Formula & Space group & Case & experimental value & Functional & Remark & Result \\
\hline
6H-Ba$_4$Ta$_2$O$_9$ & P6$_3$/m & Rb substitutional on Ba (site 3 of 3), on 1 of 8 sublattice sites & - & PBEsol & - & calculated max. energy gap near E$_F$ 4.104 eV; calculated E$_{gap}$ (HOMO-LUMO) 0.000 eV \\
Ce$_2$N$_2$Se(11-20) surface & P-3m1 & t$_{film}$ = 3.9 Å & - & HSE12 & doubtful: it includes the strain energy of another functional's geometry & E$_{surf}$ 0.9 J/m² \\
Pd2NiAu & P4/mmm & (110) surface, 7.9 Å film & - & r2SCAN+rVV10 & - & net spin moment 0.4 μB per atom \\
K$_2$AlF$_6$ & P-3m1 & - & - & PET-MAD-S 1.6 (machine-learned potential) & - & lowest Γ-point phonon frequency excluding acoustic modes (imaginary reported as negative) 74.25 cm⁻¹ \\
tetragonal SrHfO$_3$ & - & Zr substitutional on Sr, on 1 of 8 sublattice sites & undoped SrHfO3 (cubic perovskite, Pm-3m): band gap 6.1 eV & RS-DDH & - & calculated max. energy gap near E$_F$ 4.160 eV; calculated E$_{gap}$ (HOMO-LUMO) 1.752 eV; total spin moment per cell 2 μB; max. atomic spin moment m$_s$ 0.965 μB \\
InAu$_2$Sb(110) surface & P4/mmm & t$_{film}$ = 8.4 Å & - & r2SCAN+SOC & doubtful: it includes the strain energy of another functional's geometry & E$_{surf}$ 0.4 J/m² \\
Mg$_5$CuO$_6$ & C2/m & Au substitutional on Cu, on 1 of 4 sublattice sites & - & PBEsol & - & calculated max. energy gap near E$_F$ 1.675 eV; calculated E$_{gap}$ (HOMO-LUMO) 0.000 eV \\
SnPtO$_4$ & Cmmm & - & - & HSE06 & - & calculated lowest direct bandgap 1.444 eV \\
Sc$_3$GaAl$_2$N$_6$ & P-3m1 & neutral Sc antisite on the Ga site, pure-element reservoirs, 48-atom supercell & - & PBEsol & - & formation energy -3.5 eV \\
Ba2N2At & C2/c & (010) surface, 8.8 Å film & - & r2SCAN & - & E$_{surf}$ 0.4 J/m² \\
MgAg$_2$SiTeS$_3$ & Cm & - & - & HSE06 & doubtful: it includes the strain energy of another functional's geometry & energy relative to the composition-weighted average of MgAg$_2$SiTe$_4$ and MgAg$_2$SiS$_4$ in their I-42m forms 24.16 meV/atom \\
FrCdP(100) surface & P4/nmm & t$_{film}$ = 15.7 Å & - & mBEEF & - & calculated lowest direct bandgap 0.674 eV \\
CsCO$_3$ & R-3c & neutral C vacancy, pure-element reservoirs, 40-atom supercell & - & r2SCAN & doubtful: the cells may be in different spin or electronic states, so their differences needn't come from the stated change & formation energy 4.0 eV \\
Ti$_2$MoAl(110) surface & P4/mmm & t$_{film}$ = 11.4 Å & - & PBEsol & - & electronic density of states near the Fermi level (within about 0.2 eV) 0.988 states/eV per atom \\
LiTiP$_2$O$_7$ & P2$_1$ & Ge substitutional on P (site 2 of 2), on 1 of 8 sublattice sites & - & HSE06 & - & calculated max. energy gap near E$_F$ 2.541 eV; calculated E$_{gap}$ (HOMO-LUMO) 0.465 eV; total spin moment per cell 3 μB; max. atomic spin moment m$_s$ 0.766 μB \\
Li$_2$PbO$_3$ & - & slab cut parallel to the (010) plane, thickness of about 14 Å, with substitution of the outermost Pb by Sn & - & HSE06 & - & conduction band minimum below the vacuum level 4.5 eV \\
Ti$_4$C$_2$GeSn & P-6m2 & In substitutional on Sn, on 1 of 4 sublattice sites & - & PBEsol & - & electronic density of states near the Fermi level (within about 0.4 eV) 0.416 states/eV per atom \\
AgCu2SnSe4 & I-42m & - & - & PBEsol & - & electronic density of states near the Fermi level (within about 0.4 eV) 0.486 states/eV per atom \\
BaSr3Hf2Se8 & Pm & - & - & PBEsol & - & CBM effective mass 0.59 m₀ \\
Ti$_3$CrPt$_{12}$ & P4/mmm & neutral Pt vacancy (site 3 of 5), calculated in a cell of 32 atoms & - & MS1 & - & electronic density of states near the Fermi level (within about 0.4 eV) 0.557 states/eV per atom; spin polarisation near the Fermi level 29.59 %; total spin moment per cell 7.055 μB; max. atomic spin moment m$_s$ 3.397 μB \\
BaIrPdO$_6$(11-20) surface & P312 & t$_{film}$ = 10.5 Å & - & HSE06 & doubtful & ionization energy 6.2 eV \\
CaMn$_2$Bi$_2$ & P-3m1 & - & ordered moment 3.85 μB (trigonal CaAl2Si2-type, for Mn, neutron diffraction) & rSCAN & - & max. atomic spin moment m$_s$ 4.264 μB \\
TaMo$_2$S$_6$ & Cm & - & - & rev-vdW-DF2 & - & electronic density of states near the Fermi level (within about 0.4 eV) 0.320 states/eV per atom \\
perovskite YScO$_3$ & - & Cr substitutional on Sc, on 1 of 8 sublattice sites & - & HSE06 & - & length of lattice vector a 5.674 Å; b 7.863 Å; lattice parameter c 5.390 Å; mean dopant–neighbour distance over the 6 closest atoms 2.018 Å; relative change in volume per atom -1.397 % \\
V$_2$Te$_3$ & R-3c & - & - & r2SCAN & - & electronic density of states near the Fermi level (within about 0.4 eV) 0.752 states/eV per atom; max. atomic spin moment m$_s$ 2.199 μB \\
TiAg2Al & P4/mmm & - & - & LDA & - & net spin moment 0.2 μB per atom \\
Ga$_2$S$_3$ & I4$_1$md & Zn substitutional on Ga, on 1 of 16 sublattice sites & - & HSE06 & doubtful: the cell isn't fully relaxed & ΔE$_{sub}$ 1.8 eV \\
Mg$_2$Cd$_2$TeSe$_3$ & C2 & - & - & DSH & - & calculated band gap 2.9 eV \\
Ca2Hf3O8 & C2/m & - & - & MACE-MPA-0 (machine-learned potential) & without LO-TO splitting & highest optical phonon frequency at Γ 633 cm⁻¹ \\
YRu3AlSn & P-6m2 & Cd substituting for Al, 1 in 6 & - & HSE06 & doubtful: it includes the strain energy of another functional's geometry & ΔE$_{sub}$ 2.4 eV \\
CsReCl6 & R-3 & (11-20) surface, 4.7 Å film & - & r2SCAN & - & ionization energy 6.5 eV \\
HgZn$_4$STe$_4$(11-20) surface & R3m & t$_{film}$ = 8.5 Å & - & HSE06 & - & E$_{surf}$ 0.2 J/m² \\